{"formula": "trigonal ZrSnSe3Te", "sg": "P3m1", "case": "lattice parameters set to ZrPtSe3Te values", "xc": "rVV10", "lowest optical phonon at the zone centre (negative if imaginary) [cm⁻¹]": 34.32}
{"formula": "Nb3MoRu2", "sg": "Cmmm", "xc": "optB88-vdW", "remark": "doubtful: it includes the strain energy of another functional's geometry", "formation energy [eV per atom]": -0.24}
{"formula": "triclinic ordered Ga2Te1.5Se1.5", "sg": "P1", "xc": "DFT (LDA)", "volume [Å³ per atom]": 26.8}
{"formula": "monoclinic ordered MgS0.25Te0.75", "sg": "Cm", "case": "-1% (001) biaxial strain", "xc": "DFT (LDA)", "energy relative to the unstrained cell [meV/atom]": 0.904, "mean in-plane stress, positive in tension [GPa]": -0.486}
{"formula": "rhombohedral Ti2IrN", "sg": "R-3m", "xc": "DFT-PBEsol", "bulk modulus [GPa]": 258}
{"formula": "CuPdAs", "sg": "F-43m", "xc": "DFT-HSE06", "lowest optical phonon at the zone centre (negative if imaginary) [cm⁻¹]": 126.6}
{"formula": "trigonal MgTlO6I", "sg": "P312", "xc": "vdW-DF-cx", "remark": "without LO-TO splitting", "highest zone-center phonon [cm⁻¹]": 614}
{"formula": "triclinic CsGaBr3", "sg": "P-1", "xc": "DFT-PBEsol", "theoretical band gap [eV]": 2.92}
{"formula": "rhombohedral CuInAl3GaO8", "sg": "R3m", "xc": "DFT-HSE06", "volume [Å³ per atom]": 10.1}
{"formula": "AgAlSnTeS3", "sg": "P1", "xc": "DFT (LDA)", "remark": "doubtful: it includes the strain energy of another functional's geometry", "energy of mixing from AgAlSnTe4 and AgAlSnS4 in the I-4 structure [meV/atom]": 11.52}
{"formula": "cubic NaAg3TiS4", "sg": "P-43m", "xc": "PET-MAD-S 1.6 (machine-learned potential)", "volume [Å³ per atom]": 24.3}
{"formula": "hexagonal YLiGa", "sg": "P63/mmc", "case": "external pressure of 4 GPa", "xc": "DFT-PBEsol", "lowest optical phonon at the zone centre (negative if imaginary) [cm⁻¹]": 96.52}
{"formula": "Zr2NbCo2", "sg": "Immm", "xc": "MACE-MPA-0 (machine-learned potential)", "lowest optical phonon at the zone centre (negative if imaginary) [cm⁻¹]": 95.12}
{"formula": "orthorhombic Be2SnZn2Te5", "sg": "Imm2", "xc": "DFT-HSE06", "theoretical band gap [eV]": 1.08}
{"formula": "orthorhombic AlInSbBi", "sg": "Pmm2", "case": "(010) in-plane biaxial strain of -2.4%, no out-of-plane cell relaxation", "xc": "DFT-HSE06", "theoretical band gap [eV]": 0.42}
{"formula": "tetragonal W2TaMo3", "sg": "P4mm", "case": "lattice parameters set to Ti2TaMo3 values", "xc": "DFT-PBEsol", "phonon-limited resistivity at 300 K [μΩ cm]": 5.0}
{"formula": "monoclinic ordered Ba0.25Sr0.75ZnIn", "sg": "Pm", "xc": "BLYP", "density of states within about 0.4 eV of the Fermi level [states/eV per atom]": 0.568}
{"formula": "tetragonal Mg3ZrIr4", "sg": "P4/mmm", "xc": "SevenNet-0 (machine-learned potential)", "lowest optical phonon at the zone centre (negative if imaginary) [cm⁻¹]": 53.82}
{"formula": "orthorhombic CsH2P", "sg": "Amm2", "xc": "DFT-r2SCAN", "mean electronic relative permittivity": 3.518, "long-wavelength refractive index (mean over directions)": 1.876}
{"formula": "InVO4", "sg": "Cmcm", "case": "+0.75% biaxial strain in the (100) plane", "xc": "DFT-PBEsol", "theoretical band gap [eV]": 3.14}
{"formula": "hexagonal diamond silicon", "sg": "P63/mmc", "case": "+0.75% (0001) biaxial strain", "xc": "PET-OMat-S (machine-learned potential)", "volume [Å³ per atom]": 20.7, "experimental value": "unstrained Si (Fd-3m): volume = 20.02 Å³/atom (298 K, diffraction)"}
{"formula": "tetragonal Cu3InSb2", "sg": "I4/mmm", "xc": "DFT-HSE06", "formation energy [eV per atom]": 0.12}
{"formula": "orthorhombic Hf3Ti2In", "sg": "Cmmm", "case": "external pressure of 1.5 GPa", "xc": "DFT-PBEsol", "volume [Å³ per atom]": 19.5}
{"formula": "orthorhombic ordered Ge0.5Si0.5O2", "sg": "Cmmm", "case": "+1.5% shear, axes [001] and [100]", "xc": "rigid-ion Morse (force field)", "energy relative to the unstrained cell [meV/atom]": 1.335, "shear stress [GPa]": 3.216}